Simulation summary

compound & symmetry & case & method & remark & result & expt. \\
\hline
cubic SrTiO3 & Pm-3m & - & DFT (PBEsol) & - & volume 11.9 Å³ per atom & volume 11.85 Å³/atom (diffraction) \\
(010)-oriented ordered Hg$_{0.25}$Zn$_{0.75}$S surface & Cm & 7.7 Å thick film & DFT (PBEsol) & - & electron affinity (EA) 4.05 eV & - \\
(110)-oriented ordered Ge$_{0.5}$Si$_{0.5}$O$_2$ surface & I4$_1$md & 8.6 Å thick film & DFT-LDA & - & electron affinity (EA) 5.79 eV & - \\
Ba2LaTaO6 & C2/m & (010) surface, 12.1 Å film & DFT (PBEsol) & - & ionization potential 4.98 eV & - \\
In$_2$GaAs$_2$Sb & P3m1 & mercury-on-gallium substitution ($\mathrm{Hg_{Ga}}$), 1 out of 4 & DFT-LDA & - & ΔE$_{sub}$ 0.66 eV & - \\
Co$_4$Pd$_3$ & - & slab model of the (100) surface, parent-cubic {211} orientation, thickness of about 10 Å, with replacement of the outermost palladium by platinum & DFT (PBEsol) & - & density of states within about 0.2 eV of the Fermi energy 1.092 states/eV per atom; spin polarization near the Fermi level -67.05 %; maximum local spin moment 1.947 Bohr magnetons & - \\
ordered Hf$_{0.5}$Ti$_{0.5}$Si & P2$_1$/m & aluminum-on-silicon substitution ($\mathrm{Al_{Si}}$) (next to 4 Hf, 2 Si and 3 Ti), x_Al = 6.25% & DFT (PBE) & - & density of states within about 0.4 eV of the Fermi energy 0.384 states/eV per atom & - \\
TaSnS4 & P2/m & sheet, 1 layer & rev-vdW-DF2 & - & vacuum work function 5.76 eV & - \\
ordered Sn$_{0.125}$Si$_{0.875}$ & Amm2 & neutral tin vacancy ($\mathrm{V_{Sn}}$), Sn-rich case, periodic cell with 32 atoms & AM05 & doubtful: it includes the strain energy of another functional's geometry & E$_f$ 2.31 eV & - \\
Ge$_5$Si$_7$ & P3m1 & aluminum-on-germanium substitution ($\mathrm{Al_{Ge}}$) (site 5 of 5), x_Al = 5% & PBE0 & doubtful & net spin magnetisation per cell 0.000 Bohr magnetons; maximum local spin moment 0.000 Bohr magnetons & - \\
PdAuAg$_6$ & P4/mmm & neutral gold-on-palladium antisite ($\mathrm{Au_{Pd}}$), supercell size: 32 atoms, reference: pure elements & PET-MAD-S 1.6 (machine-learned potential) & - & E$_f$ 0.08 eV & - \\
(11-20)-oriented TiTaCN surface & R3m & 4.6 Å thick film & DFT (PBEsol) & - & density of states within about 0.2 eV of the Fermi energy 0.470 states/eV per atom & - \\
(100)-oriented ordered Ga$_{0.2}$Al$_{0.8}$As surface & I-4 & 13.5 Å thick film & DFT (PBEsol) & - & ionization potential 4.95 eV & - \\
(110)-oriented rock-salt MgS surface & Fm-3m & 5.5 Å thick film & DFT (PBEsol) & - & ionization potential 4.71 eV & - \\
Mn$_2$PtNi$_5$ & P4/mmm & neutral nickel vacancy ($\mathrm{V_{Ni}}$) (next to 4 Mn and 8 Ni), supercell size: 32 atoms, reference: pure elements & DFT (PBEsol) & - & E$_f$ 2.10 eV & - \\
ordered HgSe$_{0.5}$Te$_{0.5}$ & R3m & neutral tellurium vacancy ($\mathrm{V_{Te}}$), 28-atom simulation cell & DFT (PBEsol) & - & mean outward relaxation of the nearest neighbours around the defect -0.437 Å; max. displacement of host atoms 0.857 Å & - \\
ordered Cd$_{0.125}$Mg$_{0.875}$S$_{0.75}$Te$_{0.25}$ & P3m1 & gold-on-magnesium substitution ($\mathrm{Au_{Mg}}$) (site 3 of 7), x_Au = 14.3% & r2SCAN meta-GGA & doubtful & net spin magnetisation per cell 0.118 Bohr magnetons; maximum local spin moment 0.037 Bohr magnetons & - \\
SnGeSeTe & R3m & neutral Sn vacancy, 28-atom cell, from the pure elements & MACE-MPA-0 (machine-learned potential) & - & E$_f$ 0.47 eV & - \\
ZrTiO4 & C2/m & - & DFT (PBEsol) & - & unit cell dimension a 10.87 Å; unit cell dimension b 3.886 Å; c-axis length 7.769 Å & - \\
ordered Si$_{0.75}$Ge$_{0.25}$O$_2$ & C2 & neutral silicon vacancy ($\mathrm{V_{Si}}$) (site 1 of 2), supercell size: 24 atoms, reference: pure elements & DFT (PBEsol) & - & E$_f$ 15.08 eV & - \\
(11-20)-oriented ordered LiCl$_{0.5}$I$_{0.5}$ surface & R-3m & 6.0 Å thick film & HSE06 hybrid DFT & - & ionization potential 6.47 eV & - \\
(11-20)-oriented Ga$_2$CS surface & R3m & 8.8 Å thick film & DFT (PBEsol) & - & electron affinity (EA) 4.24 eV & - \\
CaTe & - & slab model of the (110) surface, ≈9-Å-thick layer & r2SCAN meta-GGA & - & electron affinity (EA) 2.66 eV & - \\
monoclinic Nb₄MnC₂S₄ & #10 & Br dopant on a S site (4-fold site), Br doping level: 25% & DFT (PBE) & - & density of states within about 0.4 eV of the Fermi energy 0.374 states/eV per atom; spin polarization near the Fermi level -7.33 %; net spin magnetisation per cell 4.279 Bohr magnetons; maximum local spin moment 3.698 Bohr magnetons & - \\